First-principles data

Q: What does MACE-MPA-0 (machine-learned potential) give for a (001)-oriented surface of monoclinic Mg4Zn3O7 (C2/m, #12) (13.4 Å thin film)?
A: The surface energy is 1.10 J/m².

Q: What does HSE06+D3(BJ) give for neutral interstitial H in tetragonal strontium selenide (I4/mmm, #139) (32-atom simulation cell, +3% equibiaxial strain parallel to (001)) (remark: doubtful)?
A: The computed widest gap near the Fermi level is 1.492 eV.
In the lab, undoped SrSe (NaCl type, Fm-3m) shows a band gap of 3.81 eV (single crystal, 2 K, indirect, X conduction band to Γ valence band).

Task: estimate the PBE+D3(BJ) result for a freestanding sheet of monoclinic ordered SnS1.5Se0.5 (Cm, #8) (thickness 1 layer) (remark: doubtful).
Answer: ionization energy 6.23 eV

Q: What does PBE give for a (0001)-oriented surface of ilmenite-type magnesium titanate (4.6 Å thin film)?
A: The electron affinity is 1.45 eV.

Task: estimate the PBEsol result for a (001)-oriented surface of pyrite-type palladium diselenide (9.4 Å thin film).
Answer: work function 4.82 eV
In the lab, PdSe2 (puckered pentagonal layered, Pbca) shows a work function of 4.88 eV (film, 20 layers, Kelvin probe force microscopy).

Task: estimate the PBE+D3(BJ) result for 3R-Nb2CS2.
Answer: density of states within about 0.4 eV of the Fermi level 0.290 states/eV per atom

Task: estimate the Stillinger-Weber (force field) result for Hg2Zn2S3Se (P3m1).
Answer: shear modulus (Hill average) 29.19 GPa, Young's modulus (Hill average) 77.57 GPa, elastic constant C11 114.2 GPa, elastic constant C12 56.98 GPa, elastic constant C13 52.83 GPa and elastic constant C33 126.2 GPa

Q: What does PBE+D3(BJ) give for Ga3Te2S (C2/m)?
A: The electron effective mass is 0.26 electron masses.

Q: What does r2SCAN give for a (010)-oriented surface of orthorhombic NbMo2 (Fmmm, #69) (11.3 Å thin film) (remark: doubtful: it includes the strain energy of another functional's geometry)?
A: The surface energy is 2.74 J/m².

Task: estimate the PBE+D3 result for a (110)-oriented surface of antifluorite rubidium selenide (23.0 Å thin film).
Answer: computed smallest direct gap 1.644 eV

Q: What does PBEsol give for neutral Li on the Nb site in tetragonal spinel lithium zinc niobate (28-atom simulation cell, with respect to the elemental phases)?
A: The formation energy is 11.69 eV.

Task: estimate the PBE result for As at a substitutional site in t-selenium (1 in every 27 substituted) (remark: doubtful: the k-mesh, or the interpolation on it, may be too coarse).
Answer: lattice constant c 5.079 Å and change in volume per atom -4.309 %